Calculated properties

In the lab, HfSrO3 (Pnma) shows a formation enthalpy of -426.26 kcal/mol (298 K). GGA-PBEsol predicts that orthorhombic HfSrO3 [Pnma] has a formation energy of -3.4 eV/atom.

GGA-PBEsol gives PdCs2Se8 [I4_1/acd] a volume of 32 Å³/atom.

In experiments on VInO4 (Cmcm), a = 5.733, b = 8.501, c = 6.559 Å (powder XRD, on the paper's own axes). r²SCAN predicts that orthorhombic VInO4 has a lattice constant a of 5.743 Å, a lattice constant b of 8.528 Å and a lattice constant c of 6.644 Å.

PBE+D3 predicts that Li2B4O7 [I4_1cd] has a bulk modulus of 38 GPa.

optB88-vdW gives Mn2SrAs2 [P-3m1] a volume of 22 Å³/atom.

Measurements on TiBaO3 (Pm-3m) find a = 4 Å (cubic perovskite, approximate). MS2 gives cubic TiBaO3 a lattice constant a of 3.988 Å.

r2SCAN, corrected for spin-orbit coupling gives SnMnPd2 [Fm-3m] a formation energy of -0.5 eV/atom.

In experiments on WPbO4 (I41/a), the bulk modulus is 67 GPa. LAK predicts that scheelite-type WPbO4 [I4_1/a] has a bulk modulus of 78 GPa.